Computed values

When Ti2CSn MAX phase is calculated with PET-OMat-S (machine-learned potential), the cell volume per atom is 15.1 Å3/atom.

When Co9Pd5 (P3m1, No. 156) is calculated with PBEsol, the lattice constant a is 2.602 Å, the c-axis lattice parameter is 28.87 Å, the calculated density is 10.42 g/cm3 and the avg. NN distance rNN is 2.490 Å.

When GeSi5 (P3m1, No. 156) is calculated with PBEsol, the cell volume per atom is 20.6 Å3/atom.

We ran GW (G₀W₀@PBE) on Ga2AlAs3 (I-4m2, No. 119) (biaxially strained by +1% in the (001) plane) and found that its calculated Eg is 1.24 eV.

We ran MACE-MPA-0 (machine-learned potential) on Ir2Cu3Al3 (P-6m2, No. 187) and found that its elastic modulus C44 is 28.67 GPa.

We ran r²SCAN on rock-salt HfN (Fm-3m, No. 225) and found that its cell volume per atom is 11.5 Å3/atom. Experimentally, HfN (Fm-3m) has a volume of 11.53 Å³/atom (diffraction).

We ran PBEsol on YAlGa2N4 (I-4, No. 82) (-1.6% uniaxial deformation along [001]) and found that its hole effective mass (harmonic mean over directions) is 1.680 m_e, its energy relative to the unstrained structure is 0.692 meV/atom and its σ (uniaxial, tension positive) is -1.031 GPa.

We ran PBEsol on a 2D sheet of ZrTiSe3Te and found that its formation enthalpy is -1.08 eV atom⁻¹.

We ran HSE06 on Hf2ZrSiO8 (I-4m2, No. 119) (biaxially strained by -0.75% in the (001) plane) and found that its calculated Eg^dir is 5.929 eV.

We ran LDA on chalcopyrite CdSnSb2 and found that its incompressibility is 46 GPa.

We ran PBEsol on BaPbTi2S6 (P4/mmm) and found that its near-Fermi-level density of states (DOS, window half-width ≈ 0.2 eV) is 0.280 states/eV per atom.

We ran SCAN on PdNi3Ge4 (Pm, No. 6) (remark: doubtful: it includes the strain energy of another functional's geometry) and found that its formation enthalpy is -0.36 eV atom⁻¹.

When ZrSn3S8 (R-3m) is calculated with PET-OMat-S (machine-learned potential), the elastic modulus C44 is 18.90 GPa, the Poisson's ratio (Voigt–Reuss–Hill average) is 0.239, the longitudinal wave velocity of the polycrystalline aggregate is 4.093 km s⁻¹, the S-wave velocity of the polycrystalline material is 2.395 km s⁻¹ and the Debye temperature ΘD from the average sound velocity is 272.8 K.

We ran SCAN on a 2D sheet of SnSSe (under an in-plane biaxial strain of +2.4%) (remark: doubtful) and found that its IP is 6.61 eV.

When Fe6NiPt (P4/mmm, No. 123) is calculated with PET-OMat-S (machine-learned potential) (remark: doubtful: it relaxed to a cell whose proportions differ from the given one's by over 8%; without LO-TO splitting), the highest optical phonon frequency at Γ is 289 cm^-1.

When HfSe2 (P42/nmc) is calculated with r²SCAN, the cell volume per atom is 23.8 Å3/atom.